DFT results

PBEsol predicts that orthorhombic BiSrO2Cl (Cmcm) has a crystal density of 6.171 g/cm^3, a mean nearest-neighbour distance of 2.461 Å, a cell parameter a of 5.692 Å, a b-axis lattice constant of 12.29 Å, a unit-cell parameter c of 5.601 Å and a ⟨dNN⟩ (Sr site, 4-fold coordination) of 2.454 Å. As measured, it has a = 5.711, b = 12.408, c = 5.589 Å (powder X-ray diffraction, on the paper's own axes). vdW-DF-cx gives hexagonal WSSe (P-6m2) (-3% (0001) biaxial strain, out-of-plane dimension fixed) an electron effective mass of 0.39 m_0. r2SCAN predicts that monoclinic zinc hafnium oxide (ZnHfO3) (Cm) (remark: doubtful: it includes the strain energy of another functional's geometry) has an E_f of -2.70 eV atom⁻¹. HSE06@PBE gives NaAgIn2S4 (C2/m) (at 1 GPa) a theoretical minimum direct energy gap of 2.086 eV.